DFT (PBEsol) gives Mg6PAs3 (R-3m) a me* of 0.10 mₑ.
vdW-DF-cx gives trigonal InGa3Se3S (P3m1) (+1% biaxial strain in the (0001) plane) a me* of 0.09 mₑ.
DFT (LDA) gives cubic AlB3P4 (P-43m) (+4.5% uniaxial strain along [111]) a me* of 0.39 mₑ.
DFT (PBE) predicts that monoclinic Mg2ZnO3 (magnesium zinc oxide) (C2/m) (-1.5% biaxial strain in the (001) plane) has a me* of 0.30 mₑ.
DFT (PBE) predicts that monoclinic ordered In0.75Ga0.25P (Cm) (+0.5% biaxial strain in the (100) plane) has a me* of 0.05 mₑ.
DFT (PBEsol) gives Ge3Si3N8 (P-6) (+0.8% biaxial strain in the (0001) plane) a me* of 0.36 mₑ.
DFT (PBE) gives tetragonal BaCaTi2O6 (barium calcium titanium oxide) (P4/mmm) (+4.5% biaxial strain in the (110) plane) a me* of 0.62 mₑ.
vdW-DF-cx predicts that tetragonal K2NaCl3 (potassium sodium chloride) (I4/mmm) (-1% biaxial strain in the (001) plane) has a me* of 0.46 mₑ.
DFT (LDA) gives orthorhombic Ag3LiS2 (silver lithium sulfide) (Ibam) a me* of 0.29 mₑ.
DFT (PBE) gives rhombohedral Cd2BiTaO6 (cadmium bismuth tantalum oxide) (R-3) a me* of 0.44 mₑ.
DFT (LDA) predicts that rhombohedral PbMgS2 (lead magnesium sulfide) (R3m) has a me* of 0.51 mₑ.
DFT (PBEsol) predicts that InGa2AlO6 (R3) (+1.2% biaxial strain in the (0001) plane) has a me* of 0.23 mₑ.
DFT (PBE) predicts that Cs3Rb3O2Br2 (Fmmm) (remark: doubtful: the gap is so narrow that the bands may be inverted) has a me* of 0.32 mₑ.
DFT (PBE) gives tetragonal Pb2HfTiO6 (lead hafnium titanium oxide) (P4/mmm) (remark: doubtful) a me* of 0.78 mₑ.
DFT (PBEsol) gives marcasite iron(II) disulfide a me* of 1.47 mₑ.
DFT (PBEsol) gives orthorhombic NbPO5 (Pnma) a me* of 0.81 mₑ.
r2SCAN+rVV10 gives hexagonal boron nitride (BN) (P-6m2) (+4.5% biaxial strain in the (0001) plane, other dimensions held) (remark: doubtful) a me* of 0.80 mₑ.
GFN1-xTB (tight binding) predicts that zinc-blende Si0.5Ge0.5 (-0.75% biaxial strain in the (001) plane) (remark: doubtful: the gap is so narrow that the bands may be inverted) has a me* of 0.30 mₑ.
DFT (PBE) gives monoclinic Ge2COS (Cc) a me* of 0.37 mₑ.
DFT (PBEsol) gives Y2In2AlN5 (R-3m) a me* of 0.38 mₑ.
vdW-DF-cx predicts that rhombohedral MgZn5O6 (magnesium zinc oxide) (R3) (-2% biaxial strain in the (0001) plane) has a me* of 0.19 mₑ.
GLLB-SC gives orthorhombic HfGeSi2O8 (Imm2) (+2% biaxial strain in the (001) plane) a me* of 0.41 mₑ.
DFT (PBE) gives orthorhombic SnWO5 (tin tungsten oxide) (Pmc21) (-1.6% biaxial strain in the (100) plane) a me* of 0.71 mₑ.
DFT (PBEsol) gives Lu2YSc3O9 (P3m1) (+1.5% biaxial strain in the (0001) plane) a me* of 1.44 mₑ.
DFT (PBE) predicts that orthorhombic Ba3SnTi2O9 (barium tin titanium oxide) (Cmm2) has a me* of 1.08 mₑ.
DFT (PBE) predicts that tetragonal ordered W0.5Mo0.5O3 (P4/mmm) (remark: doubtful: the gap is so narrow that the bands may be inverted) has a me* of 0.22 mₑ.
PW91 gives ScGaAl2N4 (P-42m) a me* of 0.31 mₑ.
RPBE gives orthorhombic STO (SrTiO3) (Amm2) a me* of 0.73 mₑ. Experimentally, SrTiO3 (Pm-3m) has an electron mass of 1.5 mₑ (a cyclotron mass, at a low temperature, by quantum oscillations, on electron-doped single crystals).
DFT (LDA) predicts that trigonal Mg8S4Se3Te (P3m1) (+1.5% biaxial strain in the (0001) plane) has a me* of 0.20 mₑ.
DFT (PBEsol) gives LaBiAl2O6 (R32) a me* of 0.32 mₑ.
DFT (r2SCAN) predicts that tetragonal NaAg2PS4 (P-421m) (remark: doubtful) has a me* of 0.29 mₑ.
DFT (LDA) predicts that α-germanium(IV) nitride (+2.4% uniaxial strain along [0001]) has a me* of 0.26 mₑ.